{"compound": "MnAlGe", "system": "(100) film, about 8 Å thick, with Cr for the outermost Mn", "method": "optB86b-vdW", "computed bandgap [eV]": 0.00}
{"compound": "cubic Ag2O", "space_group": "Pn-3m", "system": "(111) surface, 8.1 Å film", "method": "LDA", "ionization potential [eV]": 5.48}
{"compound": "Si4CGe3", "space_group": "R3m", "system": "neutral Si vacancy (site 2 of 4), 32-atom cell", "method": "r2SCAN", "average DOS within approximately ±0.4 eV of the Fermi level [states/eV per atom]": 0.170}
{"compound": "Sn3Ge4Si2C", "space_group": "Cm", "method": "GFN1-xTB (tight binding)", "transverse wave speed cT in a polycrystalline solid [km s⁻¹]": 2.217, "elastic-constant Debye temperature TD [K]": 264.2}
{"compound": "PtNiGe2", "space_group": "Pmc2_1", "method": "PBEsol", "volume per atom [Å^3/atom]": 14.6}
{"compound": "CoNiSi4", "space_group": "P4/mmm", "system": "neutral silicon vacancy, 24 atoms per supercell", "method": "r2SCAN", "average displacement of first-nearest-neighbor atoms away from the defect site [Å]": -0.002, "maximum host-atom displacement [Å]": 0.036}
{"compound": "orthorhombic germanium monosulfide", "space_group": "Pnma", "system": "2D sheet, 3 monolayers", "method": "HSE06@PBE", "ionization potential [eV]": 5.26, "experiment": "GeS (orthorhombic layered, Pnma): ionisation energy 5.74 eV (XPS)"}
{"compound": "La2Rh2Cd(1 0 0) surface", "space_group": "P4/mbm", "system": "11.4 Å thick layer", "method": "r2SCAN", "workfunction [eV]": 2.54}
{"compound": "Pb4S3Se", "space_group": "Pmmm", "system": "Sb substituting for Se, 1 in 4", "method": "r2SCAN", "lattice parameter a [Å]": 4.272, "cell parameter along the b axis [Å]": 6.029, "lattice parameter c [Å]": 8.543, "mean dopant-site bond length (CN = 6) [Å]": 3.083, "ΔV/V (per-atom volumes) [%]": 0.435}
{"compound": "TaNbN2", "space_group": "Pmm2", "system": "oxygen-on-nitrogen substitution (next to 4 Nb and 2 Ta), substitution level 1/16", "method": "PW91", "remark": "doubtful: it includes the strain energy of another functional's geometry", "energy of substitution [eV]": -0.53}
{"compound": "boron phosphide", "space_group": "P6_3/mmc", "system": "2D sheet, layer count 1", "method": "LDA", "ionization potential [eV]": 5.27}
{"compound": "In2TeSe", "space_group": "C2/m", "method": "LDA", "computed direct band gap [eV]": 0.569}
{"compound": "ZrTiSi2", "system": "(100) slab, thickness t ≈ 7 Å (ordered-cell indices), Hf substitution at the outermost Ti sites", "method": "PBE", "workfunction [eV]": 3.65}
{"compound": "In2BAs3", "space_group": "Imm2", "system": "(100) surface, 5.9 Å film", "method": "PW91", "conduction band minimum below the vacuum level [eV]": 4.38}
{"compound": "Pb4TeS2Se", "space_group": "Pmmm", "method": "PBEsol", "volume per atom [Å^3/atom]": 28.5}
{"compound": "CuBiSCl2(1 0 0) surface", "space_group": "Cmcm", "system": "6.0 Å thick layer", "method": "PBE", "conduction band minimum below the vacuum level [eV]": 4.51}
{"compound": "Pt2CdZn", "system": "(110) slab, roughly 8 angstroms thick", "method": "LDA", "workfunction [eV]": 4.90}
{"compound": "PbSn4(1 0 0) surface", "space_group": "I-4m2", "system": "7.0 Å thick layer", "method": "r2SCAN+SOC", "computed bandgap [eV]": 0.00}
{"compound": "alarsite (aluminium arsenate)", "method": "PBE", "remark": "doubtful", "harmonic average of the effective mass of holes over crystal directions [mₑ]": 3.899}
{"compound": "HfTi2N3(1 1 0) surface", "space_group": "I4/mmm", "system": "4.4 Å thick layer", "method": "PET-OMat-S (machine-learned potential)", "E_surf [J m-2]": 1.19}
{"compound": "TiIrO4(1 0 0) surface", "space_group": "Cmmm", "system": "9.6 Å thick layer", "method": "PBE", "average DOS within approximately ±0.2 eV of the Fermi level [states/eV per atom]": 0.623}
{"compound": "L12 Cu3Pt", "method": "PBE", "average DOS within approximately ±0.2 eV of the Fermi level [states/eV per atom]": 0.437}
{"compound": "Bi2Sb2Se3Te3", "space_group": "Cm", "method": "vdW-DF-C09", "remark": "doubtful: the gap is so narrow that the bands may be inverted", "conduction-band effective mass [mₑ]": 0.13}
{"compound": "Ge3Sn(10-10) surface", "space_group": "P-3m1", "system": "d_slab = 3.6 Å, hydrogen termination", "method": "MACE-MPA-0 (machine-learned potential)", "E_surf with the bulk solid and H2 molecules as reference states [J m-2]": 0.235}
{"compound": "In2GaAl2P5", "space_group": "Cm", "method": "HSE06@PBE", "computed bandgap [eV]": 1.90}
{"compound": "hexagonal Na3Sb", "space_group": "P63/mmc", "system": "(0001) surface, 14.3 Å film", "method": "r2SCAN", "conduction band minimum below the vacuum level [eV]": 1.85, "experiment": "Na3Sb (P63/mmc): electron affinity 2.1 eV"}
{"compound": "molybdenum diselenide", "system": "2D sheet", "method": "SCAN", "ionization potential [eV]": 5.50}
{"compound": "WMoSTe3", "space_group": "C2/m", "system": "2D sheet, layer count 1", "method": "PBE", "remark": "doubtful", "conduction band minimum below the vacuum level [eV]": 3.44}
{"compound": "In3GaAlP5", "space_group": "Imm2", "method": "rev-vdW-DF2", "computed direct band gap [eV]": 1.079}
{"compound": "H-lanthanum borate(0 1 0) surface", "space_group": "P2_1/m", "system": "5.1 Å thick layer", "method": "PBE", "ionization potential [eV]": 6.51}
{"compound": "PtSiS(0 0 1) surface", "space_group": "P2_13", "system": "5.8 Å thick layer", "method": "PBE", "ionization potential [eV]": 5.54}
{"compound": "aluminium niobate", "space_group": "Cmc2_1", "method": "r2SCAN", "volume per atom [Å^3/atom]": 11.9}